Calculated properties

Calculations on Cu3AsSe4 [P-43m] (-3% uniaxial strain along [001]) with r2SCAN+D3(BJ) yield a calculated E_gap of 0.00 eV. In experiments on unstrained Cu3AsSe4 (I-42m), the band gap is 0.88 eV (298 K).
With HSE06, we obtain for Pb3Zn2Se2Te3 [Imm2] a calculated E_gap of 0.43 eV.
Calculations on TiCo [Pm-3m] ((110) plane strained biaxially by +2%) with HSE06 yield a calculated E_gap of 0.00 eV. As measured, unstrained TiCo (Pm-3m) has a band gap of 0 eV (a metal, no gap).
With evGW0@r2SCAN, we obtain for Ti4Co3IrAs4 [P-43m] a calculated E_gap of 1.43 eV.
With AM05, we obtain for Hf2CoNiSi2Ge2 [P1] (P1 site ordering, fraction of unlike pairs = 50%) a calculated E_gap of 0.00 eV.
With PBEsol, we obtain for alpha-Al4SiC4 a calculated E_gap of 1.02 eV. When Al4SiC4 (P63mc) is measured, the band gap is 2.5 eV (hexagonal wurtzite-type Al4SiC4, phase modulated spectroscopic ellipsometry).
With HSE12s, we obtain for Ti2WP2 [P4/mbm] (on the lattice of Ti2WB2) a calculated E_gap of 0.00 eV.
With PBEsol, we obtain for Ti2CdI4 [C2/m] ((001) plane strained biaxially by +1.6%) a calculated E_gap of 0.00 eV.
With PBEsol, we obtain for ordered Hf0.5Zr0.5SnAs [Pmma] a calculated E_gap of 0.00 eV.
With TM, we obtain for Ba3Mg3In2Ga [P-62m] (+2% biaxial strain in the (11-20) plane) a calculated E_gap of 0.00 eV.
Calculations on molybdenum oxide tetrafluoride [C2/c] with HSE06 yield a calculated E_gap of 5.58 eV.
Calculations on Ba2AlO4 [I4/mmm] (in the unit cell of Ba2InO4) with r2SCAN yield a calculated E_gap of 0.00 eV.
Calculations on Y4PtAl3 [Pmm2] (-4.5% biaxial strain in the (010) plane) with HSE06 yield a calculated E_gap of 0.00 eV.
With vdW-DF-cx, we obtain for LiCu2InTiSe4 [P-42m] a calculated E_gap of 1.12 eV.
With HSE06, we obtain for CdAlAsTe [R3m] (in the unit cell of CdAlSbTe) a calculated E_gap of 0.45 eV.
With rev-vdW-DF2, we obtain for LaClAt2 [R3m] a calculated E_gap of 1.85 eV.
With rev-vdW-DF2, we obtain for C6H2Br2N2O [P2_12_12_1] (at 1 GPa) a calculated E_gap of 1.90 eV.
Calculations on Ba3ZrTi2O9 [Amm2] with evGW0@r2SCAN yield a calculated E_gap of 3.96 eV.
Calculations on HfPtO4 [C2/m] with r2SCAN+rVV10 yield a calculated E_gap of 1.70 eV.
With HISS, we obtain for NiSeO4 [Cmcm] (remark: not the ground state) a calculated E_gap of 5.62 eV.
Calculations on ε-FeSi [P213] (-4.5% biaxial strain in the (110) plane) with HSEsol yield a calculated E_gap of 1.28 eV. Experimentally, unstrained FeSi (ε, B20, P213) has a band gap of 0.06 eV.
Calculations on ordered SnS0.75Se0.25 [Pmm2] with HSE06 yield a calculated E_gap of 0.58 eV. In the lab, SnS0.75Se0.25 (alloy, orthorhombic, Pnma) shows a smallest direct gap of 1.2 eV (film, UV-Vis transmission).
Calculations on C4N5S3 [P-1] with sX-LDA yield a calculated E_gap of 0.00 eV.
Calculations on Ti8C2N3 [C2/m] (at 6 GPa) with HSE06 yield a calculated E_gap of 0.00 eV.